First-principles data

Task: estimate the DFT (r2SCAN) result for Ra₂ScOsO₆ (space group Fm-3m).
Answer: volume 14 Å³/atom

Task: estimate the r2SCAN+rVV10 result for Co₃IrTe₈ (space group C2/m).
Answer: volume 23 Å³/atom

Q: What does DFT (r2SCAN) give for Ti3CoBe8 (space group R3m)?
A: The volume is 10 Å³/atom.

Q: What does r2SCAN+U give for KWF₅ (space group C2/c)?
A: The volume is 19 Å³/atom.

Task: estimate the r2SCAN+rVV10 result for CsKGeBr4 (space group I4mm).
Answer: volume 36 Å³/atom

Q: What does r2SCAN+rVV10 give for K₂TlInTe₄ (space group I-42m)?
A: The volume is 34 Å³/atom.

Task: estimate the DFT (r2SCAN) result for Ni₈Si₂As (space group Immm).
Answer: volume 11 Å³/atom

Q: What does DFT (r2SCAN) give for rhodium monotelluride (RhTe) (space group P2₁/c)?
A: The volume is 20 Å³/atom.
Measurements on RhTe (P63/mmc) find a volume of 19.51 Å³/atom (diffraction).

Task: estimate the DFT (r2SCAN) result for Li₂CeFeH₈ (space group P2/m).
Answer: volume 9 Å³/atom

Q: What does r2SCAN+rVV10 give for C34H42Si4 (space group P-1)?
A: The volume is 10 Å³/atom.

Q: What does DFT (r2SCAN) give for AgRhPuO₆ (space group C2/c)?
A: The volume is 13 Å³/atom.

Task: estimate the r2SCAN+rVV10 result for Gd₃BiO₄Br₄ (space group Amm2).
Answer: volume 20 Å³/atom

Q: What does DFT (r2SCAN) give for Ca₈Rh₂Ge (space group Cm)?
A: The volume is 30 Å³/atom.

Task: estimate the DFT (r2SCAN) result for La₂Au₂Ga (space group P4/mbm).
Answer: volume 26 Å³/atom

Task: estimate the r2SCAN+U result for KLi₃Fe(C₂O₄)₃ (space group C2/c).
Answer: volume 12 Å³/atom

Task: estimate the DFT (r2SCAN) result for Fe₂Pd₅Pt₄ (space group P2/m).
Answer: volume 15 Å³/atom

Q: What does DFT (r2SCAN) give for LiMnOTe (space group Pmma)?
A: The volume is 18 Å³/atom.

Q: What does r2SCAN+rVV10 give for Cs₄MgCl₆ (space group R-3c)?
A: The volume is 34 Å³/atom.

Task: estimate the DFT (r2SCAN) result for Ni₅Ir (space group Amm2).
Answer: volume 11 Å³/atom

Q: What does DFT (r2SCAN) give for AuSn (space group Fm-3m)?
A: The volume is 23 Å³/atom.
In the lab, AuSn (P63/mmc) shows a volume of 22.35 Å³/atom (diffraction).

Task: estimate the r2SCAN+rVV10 result for CsRbTiSe₂S (space group C2/m).
Answer: volume 34 Å³/atom

Task: estimate the DFT (r2SCAN) result for BaAu2As2 (space group C2/m).
Answer: volume 23 Å³/atom

Q: What does DFT (r2SCAN) give for Ca2MgIr3Ge4 (space group P-4m2)?
A: The volume is 19 Å³/atom.

Q: What does r2SCAN+rVV10 give for RbTcHCl6 (space group P1)?
A: The volume is 24 Å³/atom.

Task: estimate the r2SCAN+U result for SrBiCr₂O₆ (space group P1).
Answer: volume 12 Å³/atom

Task: estimate the r2SCAN+U result for CaFe2O2(PO4)2 (space group Fddd).
Answer: volume 11 Å³/atom

Q: What does DFT (r2SCAN) give for ErHSe (space group P-6m2)?
A: The volume is 16 Å³/atom.

Task: estimate the r2SCAN+rVV10 result for Hg₂GeTe₄ (space group I-4).
Answer: volume 33 Å³/atom

Q: What does r2SCAN+U give for MnPtF₆ (space group R-3)?
A: The volume is 13 Å³/atom.
Measurements on it find a volume of 13.30 Å³/atom (diffraction).

Q: What does DFT (r2SCAN) give for Ta₂Co₃Ru₃ (space group Pmmm)?
A: The volume is 13 Å³/atom.

Task: estimate the r2SCAN+U result for Li₂MnCr₃O₈ (space group C2/m).
Answer: volume 10 Å³/atom

Task: estimate the DFT (r2SCAN) result for Ca₂MgRh₃ (space group P6₃/mmc).
Answer: volume 18 Å³/atom